DFT results

According to HSE, MgZnBe2Te4 [Pc] has a theoretical least direct gap of 2.89 eV.

According to r²SCAN, orthorhombic tungsten(IV) oxide has a bulk modulus of 243 GPa.

At the r²SCAN level, MgZn2O3 [Cc] shows an energy of formation of -2.05 eV/atom.

At the HSE level, Zn₅O₂F₆ [P4₃32] shows an energy of formation of -2.15 eV/atom.

At the r2SCAN+rVV10 level, RhCuGa₂ [Cmme] shows a net moment of 0.00 μB/atom.

According to r²SCAN, Zr₅Ge₂Si [I4/mcm] has a theoretical band gap of 0.00 eV.

According to r2SCAN+rVV10, NaAc₃GeTe₃ [I4₁32] has a shear modulus of 25 GPa and a Young's modulus of 63 GPa.

According to r²SCAN, Lu4Ni3Si3I [P63/mmc] has a bulk modulus of 82 GPa.

According to r2SCAN+rVV10, ZnGa2SiAs4 [I-42m] has a bulk modulus of 77 GPa.

According to r²SCAN, Sc₂Zr₁₀Ga₄C₇I [R-3m] has a theoretical band gap of 0.00 eV.

At the r²SCAN level, barium metavanadate [Pmc2₁] shows a density of 3.65 g/cm³, an energy above competing phases of 32 meV/atom and a cohesive energy of 5.97 eV/atom.

According to r²SCAN, monoclinic GaTe [C2/m] has a volume of 32.1 Å³/atom. In experiments on GaTe (C2/m), the volume is 29.94 Å³/atom (diffraction).